When the (100) surface of Ga2BAs3 (space group Imm2) (3.8 Å film) is calculated with PBE, the average nearest-neighbor distance ⟨dNN⟩ is 2.167 angstrom, the slab thickness between the outermost nuclei is 2.378 angstrom and the shortest nearest-neighbor distance is 2.008 angstrom.
When Bi substituting for Zn in ZnGeN2 (space group P3m1) (11.1% Bi) is calculated with r2SCAN, the lattice parameter a is 3.206 angstrom, the unit-cell edge length c is 5.438 angstrom, the doped-site bond distance d_avg, averaged over the 4 nearest neighbours is 2.273 angstrom and the per-atom volume change ΔV/V0 is 4.552 %.
When Mn3AlC (Pm-3m) is measured, a = 3.869 Å (powder, X-ray diffraction). When Mn3AlC (space group Pm-3m) is calculated with r2SCAN, the lattice parameter a is 3.960 angstrom, the theoretical density is 5.449 g/cc, the average nearest-neighbor distance ⟨dNN⟩ is 2.144 angstrom and the average distance d_avg from Mn to the 2 nearest atoms is 1.980 angstrom.
We ran r2SCAN on MoWTe₄ (space group Pmma) and found that its calculated Eg^dir is 0.929 eV.
We ran PBE on Ca₂Rb₅As₃ (space group I4/mmm) and found that its lattice parameter a is 5.411 angstrom, its unit-cell edge length c is 25.56 angstrom, its theoretical density is 3.250 g/cc, its average nearest-neighbor distance ⟨dNN⟩ is 3.416 angstrom and its average distance d_avg from Rb to the 11 nearest atoms is 3.755 angstrom.
We ran HSE06@PBE on the (112̄0) surface plane of ZnMgO₂ (space group R3m) (d_slab = 4.9 Å) and found that its IP is 6.94 eV.
When the (111) surface of L12 Ni3Mn (space group Pm-3m) (8.1 Å film) is calculated with revPBE, the net magnetic moment μ is 1.26 μ_B/atom.
When the (100) surface plane of Ga₂PSb (space group Pmn2₁) (d_slab = 4.1 Å) is calculated with PBE, the calculated Eg is 1.61 eV.
We ran r2SCAN on the (110) surface plane of θ-Al₂O₃ (d_slab = 11.4 Å) and found that its IP is 6.74 eV.
We ran r²SCAN+D3(BJ) on GaAlCO (space group Pm) and found that its density of states N(E) averaged over approximately EF ± 0.4 eV is 0.087 states/eV per atom.
We ran MACE-MPA-0 (machine-learned potential) on the neutral Sn vacancy (V_{Sn}) in SnSi₃ (space group P3m1) (Si-rich environment, 36 atoms per supercell) and found that its defect formation enthalpy ΔHf is 2.13 eV.
We ran SevenNet-l3i5 (machine-learned potential) on the (110) surface plane of In₂Sc₃N₅ (space group I4/mmm) (d_slab = 9.1 Å) and found that its specific surface energy is 0.84 J/m2.
We ran TPSS on Au substituting for Ni in NiIn2 (space group I4/mcm) (1 in 8) (remark: doubtful: it includes the strain energy of another functional's geometry) and found that its energy of substitution is 0.11 eV.
We ran PBEsol on the (112̄0) surface plane of Ge₆SiC (space group P3m1) (d_slab = 5.7 Å) and found that its density of states N(E) averaged over approximately EF ± 0.2 eV is 0.381 states/eV per atom.
When Y at the Ba position (Y_{Ba}) (site 2 of 2) in Ba₃P₄ (space group Cc) (substitution level 1/12) is calculated with PET-MAD-S 1.6 (machine-learned potential), the energy of substitution is 0.31 eV.
We ran MACE-MPA-0 (machine-learned potential) on NbTaLi₁₆P₈O (space group R3) and found that its isotropic aggregate VS is 3.470 km s⁻¹ and its elastic Debye temperature θD is 455.2 K.